Computed values

compound  symmetry  case  functional  remark  result  lab value
Ag1 In1 Pb5  #123  -  GGA-PBEsol  -  calculated Eg 0.00 eV  -
Mo1 Nb2 O6  #162  ordered P-31m structure with 33% unlike-atom pairs  r²SCAN  -  average DOS within approximately ±0.4 eV of the Fermi level 0.370 states/eV per atom; E − E(P-31m order, 67% unlike pairs) -110.8 meV atom⁻¹  -
Al6 Rh1 Ru5  #65  -  GGA-PBEsol  -  average DOS within approximately ±0.4 eV of the Fermi level 0.666 states/eV per atom  -
low cristobalite (SiO2)  -  -  PET-OMAD-S (machine-learned potential)  -  cell volume per atom 14.9 Å^3/atom  volume 14.27 Å³/atom (296 K, diffraction)
Co1 Re1 S4  #65  -  r²SCAN  -  cell volume per atom 16.7 Å^3/atom  -
Pb2FeH6  Fm-3m  -  optPBE-vdW  -  electron effective mass m* 0.68 mₑ  -
Pt1 S3 Se1 V1  #6  in the SnPtS3Se lattice  HSE  doubtful: the cells may differ in a second way, such as a distortion that only some of them made, so their differences needn't come from the stated change  calculated Eg 0.00 eV  -
CaY3Ga8  R3m  -  GGA-PBEsol  -  average DOS within approximately ±0.4 eV of the Fermi level 0.473 states/eV per atom  -